Computed values

Within HSE06+D3(BJ), Nb3S5Te (P31m, #157) is found to have a computed electronic band gap of 0.00 eV.

BaCaHgP2 (P1) (P1 order with 64% unlike pairs) was studied in DFT-r2SCAN, where its enthalpy of formation equals -0.95 eV atom⁻¹.

Cu2S3Ti (Cc, #9) was studied in DFT-PBEsol, where its mean atomic volume equals 18.1 Å³ per atom.

Within DFT-r2SCAN, AlInTe2 (R-3m, #166) is found to have a computed electronic band gap of 0.00 eV.

Within BEEF-vdW, BrRhS (P3m1, #156) is found to have a C33 of 20.00 GPa, a C44 of 2.85 GPa and a Poisson's ratio (Voigt–Reuss–Hill average) of 0.286.

Within DFT-r2SCAN, Al2MnOs3 (Cmmm, #65) (at p = 8 GPa) is found to have a net spin moment of 0.39 μB per atom.

Within G0W0+BSE, GeH4 (C2/c, #15) (at p = 2 GPa) is found to have a ground-state direct-exciton binding energy of 0.752 eV, an E_X (lowest bright state) of 7.942 eV and a n(589 nm) with excitonic effects of 1.799.

Within DFT (LDA), FO2Pd (C2221, #20) (+3% (010) biaxial strain) is found to have an electronic density of states near the Fermi level (within about 0.2 eV) of 0.517 states/eV per atom.

CdSnSTe (Pm) was studied in PET-OMat-S (machine-learned potential), where its configurational energy (P21/m ordering taken as zero) equals -2.539 meV/atom.

CrPd9Au2 (P4/mmm) was studied in mBEEF, where its electronic density of states near the Fermi level (within about 0.4 eV) equals 1.143 states/eV per atom, its spin polarization ratio near the Fermi energy equals 16.40 % and its largest single-site spin moment (m_max) equals 3.368 μ_B.

Within BEEF-vdW, La4OPb2 (I4/mmm, #139) (remark: doubtful: the average over energy may be far from the value at the Fermi level itself, and can even change the other way) is found to have an electronic density of states near the Fermi level (within about 0.2 eV) of 1.293 states/eV per atom.

Within DFT-r2SCAN, Hg4SeTe4Zn (Cm, #8) is found to have a mean atomic volume of 32.7 Å³ per atom.

Within MACE-MPA-0 (machine-learned potential), InMnPd2 (I4/mmm, #139) (remark: doubtful: it relaxed to a cell whose proportions differ from the given one's by over 8%) is found to have a bulk elastic modulus of 128 GPa.

CdPb3Se4 (I4/mmm, #139) (at p = 2 GPa) was studied in DFT-HSE06, where its computed electronic band gap equals 0.34 eV.

Within mTASK, C5H10CdN4O4S2 (P212121, #19) (at p = 6 GPa) (remark: doubtful) is found to have a hole conductivity effective mass (directional harmonic mean) of 3.945 mₑ.

Within r2SCAN+rVV10, CN2Nb3 (Immm, #71) is found to have an electronic density of states near the Fermi level (within about 0.2 eV) of 0.343 states/eV per atom.

Au3NbTe4 (Ima2) was studied in SevenNet-0 (machine-learned potential), where its mean atomic volume equals 30.2 Å³ per atom.

Within DFT-r2SCAN, Ca2O9SrTl4 (R32, #155) is found to have a mean atomic volume of 15.4 Å³ per atom.

When Al3Pt5 (Pbam) is measured, the formation enthalpy is -704 kJ/mol (quoted from the de Boer and Pretorius compilations). Within DFT-r2SCAN, Al3Pt5 (Pbam, #55) is found to have an enthalpy of formation of -0.96 eV atom⁻¹.

Within mBJ, Ca2Se4Sn (Cmmm, #65) is found to have a m_e* of 0.30 mₑ.

When unstrained Ti3Cu4 (I4/mmm) is measured, the volume is 13.86 Å³/atom (diffraction). Ti3Cu4 (I4/mmm) (+2.4% biaxial strain in the (001) plane) was studied in DFT-r2SCAN, where its mean atomic volume equals 14.1 Å³ per atom.

GeOs3 (Pm-3m, #221) was studied in MVS, where its electronic density of states near the Fermi level (within about 0.2 eV) equals 0.670 states/eV per atom, its average Fermi velocity equals 4.521 10⁵ m/s, its spin polarization ratio near the Fermi energy equals -57.54 % and its largest single-site spin moment (m_max) equals 1.106 μ_B.

Nb2MoS2Se4 (P3m1) was studied in GFN1-xTB (tight binding) (remark: doubtful: it relaxed to a cell whose proportions differ from the given one's by over 8%), where its electronic density of states near the Fermi level (within about 0.2 eV) equals 1.039 states/eV per atom.

Within DFT-HSE06, Ba6MoO12W (R-3, #148) is found to have a computed electronic band gap of 3.99 eV.

Al2Co4InMn (Pmmm, #47) was studied in DFT-r2SCAN (remark: doubtful), where its net spin moment equals 0.61 μB per atom.

CrO (P42/mmc, #131) (-2.4% (001) biaxial strain) was studied in WC, where its net spin moment equals 0.00 μB per atom.

Within mTASK, RbCoBiCl6 (P312) (spins ferromagnetic) (remark: doubtful) is found to have a hole conductivity effective mass (directional harmonic mean) of 4.551 mₑ.

Cd2MgY2Zn2 (P-1, #2) was studied in DFT-r2SCAN, where its mean atomic volume equals 22.1 Å³ per atom.

CaCuGe3Pd2Sr (P1, #1) (+2% [001] uniaxial strain) was studied in BEEF-vdW, where its computed electronic band gap equals 0.00 eV.

AuCuPtSc (Pmmm, #47) (+2.25% (001) biaxial strain) was studied in DFT (LDA), where its electronic density of states near the Fermi level (within about 0.2 eV) equals 0.641 states/eV per atom and its average Fermi velocity equals 3.936 10⁵ m/s.

CdTiO3 (Pnma) (-1.6% uniaxial strain along [001]) was studied in DFT-r2SCAN, where its longest Ti–neighbour distance in the first coordination sphere equals 1.981 angstrom and its average strain perpendicular to the loading direction equals 0.494 %.

Within MACE-MPA-0 (machine-learned potential), Ag5Pt (P-62m, #189) (remark: without LO-TO splitting) is found to have a highest optical phonon frequency at Γ of 158 cm-1.